ReTcBr8 (P2) was studied in r2SCAN+rVV10, where its atomic volume equals 28.3 Å3/atom.
Within PBE0, tetragonal SrHfO3 (I4/mcm) is found to have an atomic volume of 13.7 Å3/atom.
tetragonal NbRuTi₂ (P4/nmm, no. 129) was studied in PBEsol, where its atomic volume equals 15.4 Å3/atom.
orthorhombic CsSe₃TbZn (Cmcm, no. 63) was studied in HSEsol, where its atomic volume equals 29.6 Å3/atom. Experimentally, CsSe3TbZn (Cmcm) has a volume of 29.93 Å³/atom (153 K, diffraction).
rhombohedral CMnO₃ (R3, no. 146) was studied in HSE06, where its atomic volume equals 10.5 Å3/atom. As measured, CMnO3 (R-3c) has a volume of 10.32 Å³/atom (diffraction).
Within PBE, hexagonal Ga₂MnNi₂Ti (P6₃/mmc, no. 194) is found to have an atomic volume of 13.3 Å3/atom.
Within r2SCAN+U+rVV10, triclinic FeH₃O₄Tl (P1, no. 1) is found to have an atomic volume of 11.2 Å3/atom.
orthorhombic Na₂Pd₄Pt₃S₈ (Immm, no. 71) was studied in r2SCAN+rVV10, where its atomic volume equals 18.3 Å3/atom.